[r²SCAN] tetragonal Nb17V6Tc8O16 (space group P4/mmm, No. 123): crystallographic density D_x = 8.02 g/cm^3, E_compound − E_competing phases = 36 meV/atom, crystal binding energy relative to isolated atoms = 6.59 eV atom⁻¹, D(E_F) = 0.39 per eV per atom
[r²SCAN+rVV10] orthorhombic ordered GeSb0.5As1.5 (space group Pbam, No. 55): net spin moment = 0.00 μB/atom
[r²SCAN+rVV10] orthorhombic CsDySb2Te5 (space group Pnma, No. 62): modulus of rigidity = 13 GPa, Young's modulus = 34 GPa
[G0W0@r²SCAN (with r²SCAN's spin-orbit coupling added)] tetragonal ordered Hg0.5Zn0.5S (space group I-42d, No. 122): computed G0W0+SOC direct band gap = 1.75 eV, computed energy of the minimum direct gap above E_g in G₀W₀ with SO coupling = 0.00 eV
[r²SCAN+rVV10] Cs2NaBiCl6 (space group Fm-3m): formation energy from the elements = -1.94 eV atom⁻¹
[r²SCAN+rVV10] rhombohedral Sr2PrY2As4Br (space group R-3m, No. 166), temperature: 300: r2SCAN Boltzmann-transport lattice thermal conductivity κ_l along the best-conducting direction at 300 K = 5.74 W/(m K), Tr(κ_L)/3 of the isotopically pure material at 300 K (BTE, r2SCAN functional) = 4.69 W/(m K), τ_4ph⁻¹/τ_tot⁻¹ for heat-carrying modes (r2SCAN-BTE, T = 300 K) = 15.2 %, MFP below which phonons contribute 50% of κ_lat at 300 K (r²SCAN, BTE) = 20.0 nm, r2SCAN-BTE κ_l ∥ a at 300 K = 5.74 W/(m K), κ_L along b at 300 K (r2SCAN, phonon BTE) = 5.74 W/(m K)
[HSE] zircon-type BiVO4: computed energy gap = 3.68 eV
[an optimally tuned hybrid (PBE-based)] orthorhombic CaSbS2F (space group Pca21, No. 29): short-range HFX fraction α_SR (tuned) = 34.7 %, spread of the Wannier function used for tuning = 2.07 Å²
[r²SCANh] 6H-GaP (space group P63mc, No. 186): ion-clamped dielectric constant = 8.87, lowest optical phonon frequency ω_opt(Γ) = 53 cm⁻¹, highest zone-centre vibrational frequency including the LO shift = 403 cm⁻¹ [observed: GaP (cubic, F-43m): electronic permittivity 9.11]
[r²SCAN] triclinic Rb3ReO5 (space group P-1, No. 2): bulk elastic modulus = 24 GPa
[r²SCAN] MgZn2-type DyMg2: crystallographic density D_x = 4.54 g/cm^3, E_compound − E_competing phases = 1 meV/atom, D(E_F) = 0.92 per eV per atom
[Boltzmann equation in PET-MAD, on a structure that the potential relaxed and DFT didn't] rhombohedral BaFe3NiAs12 (space group R-3, No. 148), temperature: 300, grain: 50: κ_l,avg (grain size 50 nm, 300 K, MLIP-BTE) = 4.32 W/(m K)
[G0W0@r²SCAN] GeAs4 (space group R-3m): G0W0 quasiparticle lifetime of electrons 2 eV above the Fermi level = 10.4 fs, electron IMFP at 2 eV (G0W0) = 14.0 nm, electron IMFP at 5 eV (G0W0) = 3.2 nm, G0W0 hole lifetime at 2 eV = 7.2 fs, hot-hole inelastic mean free path λ_h at 2 eV from one-shot GW = 8.6 nm
[r²SCAN] BaNb2O6 (space group P4mm): formation energy from the elements = -3.04 eV atom⁻¹
[r²SCAN] orthorhombic ordered Sn0.3Ge0.5Si0.2O2 (space group Cmm2, No. 35): net spin moment = 0.00 μB/atom
[r²SCAN+rVV10] tetragonal BeSeO4 (space group I-4, No. 82), temperature: 300: lattice contribution to the c-axis thermal conductivity at 300 K from Boltzmann transport theory at the r2SCAN level = 17.58 W/(m K)
[r²SCAN+rVV10] trigonal NaSrCu2Sb2 (space group P-3m1, No. 164): modulus of rigidity = 25 GPa, Young's modulus = 64 GPa
[r²SCAN] BaHgSn (space group P63/mmc), (0001) surface: surface formation energy = 0.66 J m-2
[r²SCAN+rVV10] Rb2CdGeTe4 (space group I-42m), temperature: 300: lattice contribution to the c-axis thermal conductivity at 300 K from Boltzmann transport theory at the r2SCAN level = 1.37 W/(m K)
[strained cells' stresses (r²SCAN)] triclinic Y2Sc2Te2Se3S2 (space group P-1, No. 2), temperature: 600, bands: hse06, carriers: holes, doping: 19: longitudinal elastic stiffness given to AMSET = 88 GPa
[r²SCAN] tetragonal Hf2Pt2InAs (space group I-42d, No. 122): bulk elastic modulus = 150 GPa
[HSE] tetragonal LiCu2TaTe4 (space group P-42m, No. 111): formation energy from the elements = -0.53 eV atom⁻¹
[r²SCAN+rVV10] cubic SiPF7 (space group P213, No. 198), (211) face: surface formation energy = 0.11 J m-2
[r²SCANh] hexagonal SiC (space group P63/mmc, No. 194): computed energy gap = 1.19 eV [observed: SiC (6H, P63mc): band gap 3.0 eV (UV-Vis-NIR transmission)]
[optB86b-vdW] trigonal Na2SO3 (space group P-3, No. 147): net spin moment = 0.00 μB/atom
[r²SCAN+rVV10] Ba3Bi4O12 (space group Im-3m): modulus of rigidity = 76 GPa, Young's modulus = 190 GPa
[r²SCAN's bands fitted to HSE06's (with spin-orbit coupling)] monoclinic CuAsTeSe (space group P21/c, No. 14), temperature: 600, bands: hse06, carriers: holes, doping: 19: E_CBM − E_VBM of the bands used (HSE06+SOC) = 0.61 eV
[r²SCAN+D4] trigonal Zr2CBr2 (space group P-3m1, No. 164), (0001) face: surface formation energy = 0.10 J m-2
[r²SCAN] orthorhombic Cu4In2Sn (space group Cmcm, No. 63): mean atomic volume = 17.0 Å³ per atom
[r²SCAN] rhombohedral Zn3Mn3GeReN8 (space group R3m, No. 160): computed energy gap = 0.00 eV
[r²SCAN] tetragonal TiGaAl2 (space group I4/mmm, No. 139): net spin moment = 0.00 μB/atom
[G0W0@r²SCAN] trigonal Ca2H2O (space group P-3m1, No. 164): computed G0W0+SOC direct band gap = 6.34 eV, computed energy of the minimum direct gap above E_g in G₀W₀ with SO coupling = 1.94 eV